First-principles data

Compound  Symmetry  System  experimental value  Functional  Remark  Result
WNbSi4  P4/mmm  -  -  optB86b-vdW  -  density of states within about 0.2 eV of the Fermi energy 0.243 states/eV per atom
Mg$_{2}$CdSnO$_{4}$  Pm  -  -  rev-vdW-DF2  without LO-TO splitting  highest Γ-point phonon frequency 600 cm^-1
Cu3PSe4  Pmn21  +1% biaxial strain in the (100) plane  unstrained Cu3PSe4 (Pmn21): volume = 20.39 Å³/atom (diffraction)  PET-OMAD-S (machine-learned potential)  -  cell volume per atom 20.1 A^3/atom
anticotunnite sodium sulphide  -  -  Na2S (cubic, Fm-3m): formation enthalpy = -372 kJ/mol (298 K)  r2SCAN  -  formation energy from the elements -1.25 eV per atom